Computed values

When MnGe3S2Se2 in Imm2 (+3% biaxial strain in the (001) plane) is calculated with PBE, the net spin moment is 0.62 μ_B/atom. When GeSiTaZr in No. 25 is calculated with PET-OMat-S (machine-learned potential), the average volume per atom is 17.6 Å³ per atom. When Cs5Cl4I in P4/mmm is calculated with PBE, the computed smallest direct gap is 4.059 eV. We ran PBE on ordered Cd0.5Zn0.5Te in No. 156 and found that its computed bandgap is 0.66 eV. We ran PET-MAD-S 1.6 (machine-learned potential) on ScGaO3 in Pnma and found that its average volume per atom is 10.1 Å³ per atom. In the lab, unstrained AsTa (body-centred tetragonal, I41md) shows a = 3.437, c = 11.656 Å (earlier structural studies). When AsTa in No. 109 (-0.75% biaxial strain parallel to (001)) is calculated with LDA, the lattice constant a is 3.383 Å, the cell length c is 11.63 Å, the density ρ is 12.76 g/cm^3, the mean nearest-neighbour distance is 2.577 Å, the shortest Ta–X distance (X in the first shell) is 2.577 Å and the maximum first-shell Ta–neighbour separation r_max is 2.579 Å. When FSbSn in No. 187 (P = 8 GPa) is calculated with LDA (VWN), the DOS within ~0.2 eV of EF is 0.425 states/eV per atom and the average Fermi velocity is 7.554 10⁵ m/s. As measured, BiF3 (Pnma) has a formation enthalpy of -899.6 kJ/mol (solution calorimetry). When BiF3 in No. 62 is calculated with SevenNet-0+D3(BJ) (machine-learned potential), the ΔEf is -2.46 eV/atom. When Se5TaV in No. 65 is calculated with PBEsol, the DOS within ~0.4 eV of EF is 0.677 states/eV per atom. We ran PBE on GeN4Si2 in No. 9 (-2% biaxial strain parallel to (001)) and found that its conduction-band effective mass is 0.54 m_0. We ran CHGNet 0.3.0+D3(BJ) (machine-learned potential) on cubic diamond (C) (+1.5% biaxial strain parallel to (001)) and found that its lowest ω_opt(Γ) (< 0 if imaginary) is 1001 cm^-1. When AlB3P4 in Imm2 is calculated with PBE+D3(BJ) (remark: doubtful), the DOS within ~0.2 eV of EF is 0.049 states/eV per atom. We ran MACE-MPA-0 (machine-learned potential) on Li2TiMoO6 in P4/mmm and found that its average volume per atom is 11.8 Å³ per atom. When Fe5Ni3 in No. 65 is calculated with EAM (force field) (remark: doubtful: it relaxed to a cell whose proportions differ from the given one's by over 8%), the GH is 53.92 GPa, the Young's modulus (Voigt–Reuss–Hill average) is 144.6 GPa, the VRH Poisson's ratio is 0.341, the polycrystalline longitudinal sound velocity is 5.233 km/s, the transverse wave speed cT in a polycrystalline solid is 2.573 km/s and the Debye temperature (elastic) is 380.0 K. We ran PBEsol on ordered In0.25Al0.75P in No. 6 (P = 0.5 GPa) and found that its average volume per atom is 21.4 Å³ per atom. When Co3Mn3Sn2 in No. 115 ((001)-plane biaxial strain: -2.4%, cell clamped out of plane) is calculated with PBEsol, the net spin moment is 1.35 μ_B/atom. When BaZnOS in Cmcm is calculated with r2SCAN (remark: without LO-TO splitting), the highest Γ-point phonon frequency is 609 cm^-1. We ran PBEsol on a freestanding sheet of HfSe4Sn and found that its lattice constant a is 3.713 Å, its b is 6.636 Å, its mean nearest-neighbour distance is 2.675 Å and its z_max − z_min of the atomic positions is 3.178 Å. When ordered ZnSn0.5Ge0.5O3 in No. 146 (+2% biaxial strain parallel to (0001)) is calculated with PET-OMAD-S (machine-learned potential), the total energy per atom referenced to zero strain is 9.896 meV atom⁻¹ and the mean in-plane stress (negative in compression) is 7.329 GPa. Experiment gives AlO4Ta (alumotantite, Pbcn) a density of 7.47 g/cm³. We ran LDA on AlO4Ta in No. 115 and found that its lattice constant a is 3.366 Å, its cell length c is 5.050 Å, its density ρ is 7.891 g/cm^3 and its mean nearest-neighbour distance is 1.902 Å. Experiment gives NV (Fm-3m) a volume of 8.77 Å³/atom (diffraction). When cubic NV is calculated with AM05, the average volume per atom is 8.5 Å³ per atom. We ran PBE on GaNbO6Sr2 in No. 225 and found that its average volume per atom is 12.6 Å³ per atom. We ran PBEsol on Na3AsSe4 in P-421c and found that its computed smallest direct gap is 0.470 eV. When Ir3Mn in No. 63 is calculated with SCAN, the DOS within ~0.4 eV of EF is 0.877 states/eV per atom and the maximum site-projected spin moment is 3.024 μB. When AlMo6Pt in No. 200 (-0.8% biaxial strain parallel to (110)) is calculated with PET-OMat-S (machine-learned potential), the average volume per atom is 15.4 Å³ per atom. We ran PBEsol on O3WZn in No. 167 and found that its average volume per atom is 10.5 Å³ per atom. We ran PBEsol on ordered Ba0.5Ca0.5Mg2P2 in No. 10 and found that its hole effective mass (harmonic mean over directions) is 0.343 m_0. We ran PET-OMat-S (machine-learned potential) on GaIMnS2 in No. 10 and found that its highest zone-center phonon frequency of the computed cell is 340.8 cm^-1. We ran PBE on HfN2Nb in No. 187 (+1.5% biaxial strain parallel to (0001)) and found that its average volume per atom is 11.5 Å³ per atom. When a freestanding sheet of Bi3Te6Ti is calculated with PBEsol, the DOS within ~0.2 eV of EF is 0.529 states/eV per atom and the maximum site-projected spin moment is 0.813 μB. When In3AlO6 in R3 (-2.4% biaxial strain in the (0001) plane) is calculated with MACE-MPA-0 (machine-learned potential), the lowest ω_opt(Γ) (< 0 if imaginary) is 131.0 cm^-1. We ran LDA+U on CoO2Zn in No. 156 (-0.75% biaxial strain parallel to (0001)) (remark: not the ground state) and found that its net spin moment is 0.75 μ_B/atom.